DFT results

CeIr3B2 in P6/mmm by MACE-MPA-0 (machine-learned potential) → V/N 13.7 Å³/atom [expt.: volume 13.48 Å³/atom (diffraction)]
ordered Si1.5Ge0.5C in P3m1 by GGA-PBE (remark: doubtful) → mean density of states in a window of roughly ±0.4 eV centred on E_F 0.156 states/eV per atom
orthorhombic perovskite scandium aluminate, +3% strain along [001], no Poisson relaxation by GGA-PBEsol → mean nearest-neighbor separation 1.951 Å, shortest Al–neighbor distance in the first coordination shell 1.912 Å, maximum distance from Al to its first-shell neighbors 1.926 Å
TiTa2Al9 in Fmmm, +0.5% biaxial strain in the (001) plane by EAM (force field) → lowest zone-center optical phonon frequency (negative if imaginary) -28.43 1/cm
4H-GeC in P63mc, started as P63mc (form 2) by GFN1-xTB (tight binding) → G_VRH 108.7 GPa, VRH-averaged elastic modulus E 265.9 GPa, structural energy difference relative to the P3m1 form 1.07 meV atom⁻¹, Poisson's ratio from the Hill-averaged bulk and shear moduli 0.223, theoretical Vickers hardness (H_v, empirical model) 16.42 GPa
InB4N5 in R3m by r²SCAN → mean density of states in a window of roughly ±0.2 eV centred on E_F 0.160 states/eV per atom
ordered SnSe0.5Te0.5, freestanding sheet, in-plane ε_xx = ε_yy = +1% by r²SCAN (remark: doubtful: the k-points may have missed a band edge, or a crossing of bands) → hole effective mass (harmonic mean over directions) 0.097 mₑ
Pb2Si3C5 in Cm by PET-OMat-S (machine-learned potential) (remark: without LO-TO splitting) → highest Γ-point phonon frequency 806 1/cm
PbAl2TiO6 in P4/mmm by TPSS (remark: doubtful: it includes the strain energy of another functional's geometry) → ΔH_f -2.31 eV/atom
TiCoIrAl in P4mm by GGA-PBE → ΔH_f -0.73 eV/atom
MnPTe3, freestanding sheet, in-plane ε_xx = ε_yy = +1.5% by DFT-LDA → work function φ 4.64 eV
ordered Hf0.5Zr0.5S2, freestanding sheet, uniaxial strain of +2.4% parallel to the shortest primitive vector, no Poisson relaxation by DFT-LDA → calculated lowest direct bandgap 1.107 eV
ordered ScIn0.5Ga0.5S3 in Cm, +2% biaxial strain parallel to (001) by GGA-PBEsol → V/N 21.6 Å³/atom
stannite-type Cu2CoSiS4, +1.6% biaxial strain parallel to (001) by r²SCAN → V/N 17.8 Å³/atom [expt.: unstrained Cu2CoSiS4 (I-42m): volume 17.87 Å³/atom (diffraction)]
CuAl in Pm-3m by SevenNet-0 (machine-learned potential) → ΔH_f -0.19 eV/atom [expt.: CuAl (C2/m): formation enthalpy -9.5 kcal/mol (298 K)]
Cs4SnS4 in P-43m, +3.6% biaxial strain parallel to (001) by GGA-PBEsol → V/N 38.8 Å³/atom
AuAlF4 in Cmmm, using the AgAlF4 cell parameters by GGA-PBEsol (remark: doubtful) → one-third of the trace of the high-frequency dielectric tensor 3.095, direction-averaged n(0) 1.759
CuNbO3 in R-3c by vdW-DF-C09 → calculated electronic band gap 0.35 eV [expt.: CuNbO3 (C2/m): band gap 2.0 eV (approximate value)]
Ta3CN2 in Amm2, +2.25% [010] uniaxial strain by GGA-PBEsol → mean density of states in a window of roughly ±0.4 eV centred on E_F 0.231 states/eV per atom, E_strain 6.951 meV atom⁻¹, uniaxial stress (tension positive) 8.987 GPa
Ga2LuAlO6 in R3, -2% [0001] uniaxial strain by GGA-PBE → hole effective mass (harmonic mean over directions) 2.107 mₑ, E_strain 3.044 meV atom⁻¹, uniaxial stress (tension positive) -4.334 GPa
Ga3ScO6 in R-3 by GFN1-xTB (tight binding) → G_VRH 26.38 GPa, VRH-averaged elastic modulus E 74.08 GPa, maximum phonon frequency at Γ (simulation cell) 614.2 1/cm, energy relative to the R3 ordering with 50% unlike pairs 81.60 meV atom⁻¹, Poisson's ratio from the Hill-averaged bulk and shear moduli 0.404, longitudinal acoustic velocity (polycrystalline average) 5.356 km s⁻¹
NbMoCo4 in F-43m, -3.6% biaxial strain in the (001) plane by GGA-PBEsol → mean density of states in a window of roughly ±0.2 eV centred on E_F 1.663 states/eV per atom, E_strain 43.83 meV atom⁻¹, half-trace of the in-plane stress tensor (compression negative) -17.26 GPa
Ba3Ti3O8 in C2/m, -1% [100] uniaxial strain by GGA-PBE → length of lattice vector a 9.989 Å, lattice constant b 5.694 Å, unit-cell parameter c 7.045 Å, density 5.668 g/cm³, mean nearest-neighbor separation 2.150 Å, shortest O–neighbor distance in the first coordination shell 1.890 Å
rutile titanium dioxide in P42/mnm, +0.5% biaxial strain parallel to (001) by r2SCAN+D3(BJ) → ε(0) 419.8 [expt.: unstrained TiO2 (rutile, P42/mnm): static permittivity 114 (pigment)]
Ti2NbCo8Cu in Pmm2, +1% biaxial strain in the (001) plane by r²SCAN → length of lattice vector a 4.673 Å, lattice constant b 4.678 Å, unit-cell parameter c 6.507 Å, density 8.447 g/cm³, mean nearest-neighbor separation 2.418 Å, shortest Co–neighbor distance in the first coordination shell 2.301 Å
ordered NaCl0.6Br0.4 in Immm, using the Ag5Cl3Br2 cell parameters by GGA-PBE → hole effective mass (harmonic mean over directions) 1.232 mₑ
Ni4GeSi3 in Pm, +2.4% biaxial strain in the (010) plane by GGA-PBE → length of lattice vector a 5.332 Å, lattice constant b 3.276 Å, unit-cell parameter c 5.808 Å, density 6.410 g/cm³, mean nearest-neighbor separation 2.312 Å, shortest Ni–neighbor distance in the first coordination shell 2.290 Å
wurtzite AlN in P63mc by GGA-PBE → density 3.204 g/cm³, mean nearest-neighbor separation 1.901 Å, length of lattice vector a 3.128 Å, unit-cell parameter c 5.014 Å, ⟨d_NN⟩ (Al site, 4-fold coordination) 1.904 Å [expt.: density 3.255 g/cm³ (hexagonal, 298 K), a = 3.112, c = 4.981 Å (wurtzite)]
ordered BaZr0.5Ti0.5O3 in Fm-3m, +2% (001) biaxial strain, out-of-plane dimension fixed by r²SCAN (remark: without LO-TO splitting) → highest Γ-point phonon frequency 736 1/cm
In2GaSb3 in P3m1 by PBE+D3 → G_VRH 22.27 GPa, VRH-averaged elastic modulus E 56.88 GPa, C11 75.70 GPa, C12 27.36 GPa, C13 23.74 GPa, C33 82.12 GPa
tetragonal lead titanate by GGA-PBEsol (remark: doubtful) → ε(0) 77.6 [expt.: static permittivity 200 (perovskite, approximate value)]
sodium chloride (NaCl) by r2SCAN+D3(BJ) → V/N 21.4 Å³/atom [expt.: volume 22.43 Å³/atom (298 K, diffraction)]